| crystal | symmetry | system | method | remark | result | experiment |
|---|---|---|---|---|---|---|
| CaIr4Sn2Sb10 | P1 | - | HSE06 | - | theoretical least direct gap 0.53 eV | - |
| CdBe5Se6 | P-4m2 | carriers: holes | PBEsol, with HSE06's band energies | - | acoustic phonons' share of the holes' resistance, to the nearest 5% 5 %; holes' density-of-states mass on HSE06's bands 0.80 mₑ | - |
| V7SbO20 | P1 | (010) surface | r2SCAN+rVV10 | - | surface energy 0.6 J/m² | - |
| Li6SrCa6 | Immm | - | anisotropic Eliashberg theory in r2SCAN | - | superconducting temperature by anisotropic Eliashberg theory in r2SCAN 0.0 K | - |
| Sr3La2Ge2S4 | R-3m | - | r2SCAN+rVV10 | - | formation energy -2.0 eV per atom | - |
| InGa3S4 | P6_3/mmc | - | HSE06 | - | theoretical least direct gap 2.25 eV | - |
| InSb3O6 | P2_1/c | - | r2SCAN+rVV10 | - | density 6.00 g/cm³; energy above competing phases 39 meV/atom; cohesive energy 4.34 eV/atom | - |
| TiTcRuZn | F-43m | - | r²SCAN | - | formation energy -0.2 eV per atom | - |
| Sc9Ti3Mo8Ge4Si12 | Pm | - | r²SCAN | - | bulk modulus 154 GPa | - |
| Nd3GeS2 | Immm | - | r²SCAN | - | density 6.19 g/cm³; energy above competing phases -7 meV/atom; states at Fermi level 0.28 per eV per atom | - |
| Sc3AlO | Pm-3m | (111) surface | r²SCAN | - | work function 4.0 eV | - |
| Mg3NiO4 | R-3m | - | r2SCAN+U+rVV10 | the magnetic order is undecided | magnetic moment 0.2 μB per atom | - |
| K4Tl4Al6Si6O24ClF | P23 | (211) surface | r²SCAN | perhaps lowered by a distortion | surface energy 1.0 J/m² | - |
| MgTiN2 | I-42d | - | r²SCAN | - | magnetic moment 0.0 μB per atom | - |
| brownmillerite Sr2ScGaO5 | - | - | HSE06 | - | theoretical least direct gap 4.50 eV; theoretical band gap with spin-orbit coupling 4.50 eV | - |
| Tm2CrSbO7 | Imma | temperature: 300 | Boltzmann equation in r2SCAN+U | - | mean width of the phonons, as a share of their frequency, in r2SCAN+U at 300 K 4.3 %; share of the lattice thermal conductivity that is tunnelling between modes at 300 K by the Boltzmann equation in r2SCAN+U 23.79 % | - |
| CaGeAs2 | I-42d | - | r²SCAN | - | volume 26 Å³ per atom | - |
| wulfenite (PbMoO4) | I4_1/a | - | r2SCAN+U | - | formation energy -1.9 eV per atom | formation enthalpy = -1051.9 kJ/mol, or -1.817 eV/atom (wulfenite, 298.15 K) |
| HgTi2O5 | P-1 | gap: HSE06, wavelength: 589, thickness: 500 | r²SCAN | - | theoretical Kane energy of the transition across the least direct gap 0.01 eV | - |
| TiNbO2 | R-3m | - | r²SCAN | the magnetic order is undecided | largest atomic moment 0.08 μB; magnetisation 0.03 T; size of the spin polarisation at Fermi level 22 %; lead of parallel spins over the best other order 1 meV per magnetic atom | - |
| Cs4GaAlSb4 | Pnma | - | r²SCAN | - | formation energy -0.6 eV per atom | - |
| Ru2ZnAs2 | P-4c2 | (001) surface | r²SCAN | may be polar | surface energy 1.5 J/m² | - |
| TeO2 | P3_221 | - | HSE06 | - | theoretical least direct gap 2.39 eV | TeO2 (alpha-TeO2 (paratellurite), P41212): smallest direct gap = 3.79 eV (powder, diffuse reflectance spectroscopy) |
| MnCo2Pt | P-6m2 | - | r²SCAN | - | magnetic moment 1.9 μB per atom | - |
| NiOsTe4 | P2_1/c | - | r²SCAN | - | magnetic moment 0.0 μB per atom | - |
| LuCu6Ta7O22 | P-1 | - | r2SCAN+U | - | formation energy -2.6 eV per atom | - |
| AuAlTe2 | I-42d | - | HSE06+D3 | - | electronic permittivity 9.22; lowest optical vibration at Γ 21 cm⁻¹; highest vibration at Γ, with the longitudinal shift 346 cm⁻¹ | - |
| Ca11Fe2N10 | Cm | - | r²SCAN | the magnetic order is undecided | magnetic moment 0.0 μB per atom | - |
| Al2OSe2 | P-3m1 | - | HSE06 | - | theoretical band gap 4.5 eV | - |
| low-temperature tetragonal La2NiO4 | - | double counting: following, bands: r2scan, kelvin: 600, wavelength: 633 | r2SCAN+DMFT at 600 K with no U on the anions | - | reflectance at 633 nm by DMFT 15 %; absorption coefficient at 633 nm by DMFT 0.1 per μm; photon energy at which an insulator's absorption reaches 5 per μm by DMFT 4.3 eV; solar absorptance of a 200 nm film by DMFT 4 % | - |
| Ni5Al6O14 | Pmma | - | HSE06 | - | theoretical band gap 4.7 eV | - |
| PdBi | P6_3/mmc | - | r2SCAN, quasi-harmonic to first order | - | mean linear thermal expansion at 300 K by r2SCAN 13.2 10⁻⁶/K; mean linear thermal expansion from 300 to 1000 K by r2SCAN 13.5 10⁻⁶/K; mean Grüneisen parameter at 300 K by r2SCAN 2.14; thermal pressure coefficient at 300 K by r2SCAN 3.88 MPa/K | - |